- Zr2InN (P6_3/mmc), uniaxial [0001] strain of -1%: HSE calculated Eg 0.00 eV
- CsKS (Pnma): PET-OMat-S+D3(BJ) (machine-learned potential) heat of formation -1.18 eV atom⁻¹
- Cr4BC (I422): AM05 (remark: doubtful: it includes the strain energy of another functional's geometry) heat of formation -0.25 eV atom⁻¹
- rock salt SrO (Fm-3m): LDA isotropic shear modulus μ (Hill approximation) 63.71 GPa, modulus of elasticity (Hill average) 158.7 GPa, elastic modulus C11 207.8 GPa, elastic modulus C12 51.78 GPa, elastic modulus C44 55.65 GPa; vs lab value: shear modulus 59 GPa (cubic, polycrystal, 293 K), Young's modulus 142.3 GPa (300 K, Hill average of single-crystal elastic constants), C11 173 GPa (NaCl type, single crystal, 298 K, adiabatic), C12 45 GPa (ultrasonic pulse-echo), C44 55.6 GPa (298 K)
- Sc2ZnAl (P4/mmm): GAM transverse sound velocity vt of the polycrystalline aggregate 3.768 km/s, Debye characteristic temperature from elastic data 465.8 K
- Ge4Se3Te (Pm): rev-vdW-DF2 heat of formation -0.19 eV atom⁻¹
- SiO2 (P6222), +1.6% uniaxial strain along [0001]: non-SCC DFTB (tight binding) atomic volume 13.0 Å^3/atom; vs lab value: unstrained SiO2 (P6222): volume 13.23 Å³/atom (diffraction)
- ScTaAu8 (P4/m): GGA-PBEsol average DOS within approximately ±0.2 eV of the Fermi level 0.328 states/eV per atom